According to r²SCAN+rVV10, AlC$_{3}$NH$_{8}$Cl$_{2}$ in P$\bar{1}$ has a mean atomic volume of 11 Å³/atom.
At the r2SCAN level, AuCu$_{2}$ in I4/mmm shows a mean atomic volume of 14 Å³/atom.
At the r2SCAN level, V2InC in P63/mmc shows a mean atomic volume of 13 Å³/atom.
According to r2SCAN, Ca$_{2}$N$_{4}$NbTa in P2/m has a mean atomic volume of 12 Å³/atom.
At the r²SCAN+U level, F$_{10}$Ni$_{3}$Sr$_{2}$ in C2/m shows a mean atomic volume of 12 Å³/atom.
According to r2SCAN, YZnAlGe2 in P3m1 has a mean atomic volume of 20 Å³/atom.
At the r²SCAN+rVV10 level, Cl$_{8}$Ge$_{2}$SnZn in P$\bar{1}$ shows a mean atomic volume of 26 Å³/atom.
At the r2SCAN level, Ni$_{2}$Pu$_{2}$Sn in P4/mbm shows a mean atomic volume of 20 Å³/atom.
According to r2SCAN, Ni$_{9}$SbV$_{2}$ in P4/mmm has a mean atomic volume of 11 Å³/atom.
At the r2SCAN level, La6CoIrSn2 in C2/m shows a mean atomic volume of 32 Å³/atom.
At the r²SCAN+rVV10 level, AgLa$_{6}$Te$_{8}$ in R$\bar{3}$ shows a mean atomic volume of 33 Å³/atom.
At the r²SCAN+rVV10 level, AgCl$_{6}$Nb in C2/m shows a mean atomic volume of 25 Å³/atom.
According to r²SCAN+rVV10, Bi$_{2}$La$_{4}$SeTe in P2/m has a mean atomic volume of 34 Å³/atom.
At the r2SCAN level, GaGe$_{4}$Ni$_{2}$Y$_{4}$ in C2/m shows a mean atomic volume of 19 Å³/atom.
According to r²SCAN+U, CuMnO$_{8}$P$_{2}$ in P1 has a mean atomic volume of 12 Å³/atom.
At the r2SCAN level, CaMg$_{2}$Sc in P4/mmm shows a mean atomic volume of 27 Å³/atom.
According to r²SCAN+rVV10, MgGa2TeSe3 in P1 has a mean atomic volume of 27 Å³/atom.
At the r2SCAN level, AgSiTm in P$\bar{6}$2m shows a mean atomic volume of 19 Å³/atom.
According to r2SCAN, AgGa$_{4}$Ir in Cmmm has a mean atomic volume of 18 Å³/atom.
According to r²SCAN+U, La$_{2}$Ni$_{2}$O$_{5}$ in P4$_{2}$/m has a mean atomic volume of 13 Å³/atom.
At the r²SCAN+rVV10 level, Ba$_{6}$S$_{20}$Sn$_{7}$ in C2/c shows a mean atomic volume of 27 Å³/atom. Experimentally, Ba6S20Sn7 (C2/c) has a volume of 27.28 Å³/atom (293 K, diffraction).
At the r²SCAN+U level, Co$_{3}$Li$_{4}$O$_{16}$P$_{4}$V in Pm shows a mean atomic volume of 10 Å³/atom.
At the r2SCAN level, Pt$_{2}$TaV$_{5}$ in P$\bar{4}$m2 shows a mean atomic volume of 14 Å³/atom.
According to r2SCAN, BaLa in P4/nmm has a mean atomic volume of 50 Å³/atom.
At the r2SCAN level, Cr$_{2}$Ni$_{5}$Rh in Immm shows a mean atomic volume of 12 Å³/atom.
At the r²SCAN+rVV10 level, Au$_{3}$CsRb$_{2}$Sb$_{2}$ in R$\bar{3}$m shows a mean atomic volume of 33 Å³/atom.
At the r2SCAN level, BaCuO$_{3}$Sr in Imm2 shows a mean atomic volume of 16 Å³/atom.
At the r2SCAN level, LaAuZn2 in Amm2 shows a mean atomic volume of 21 Å³/atom.
According to r2SCAN, ScHf2Ni9 in R-3m has a mean atomic volume of 13 Å³/atom.
According to r2SCAN, NPtV$_{3}$ in C2/m has a mean atomic volume of 12 Å³/atom.
At the r2SCAN level, NbFe4P2 in P42/mnm shows a mean atomic volume of 12 Å³/atom.
At the r2SCAN level, NbSbO4 in P-1 shows a mean atomic volume of 14 Å³/atom. When NbSbO4 (Pna21) is measured, the volume is 13.47 Å³/atom (diffraction).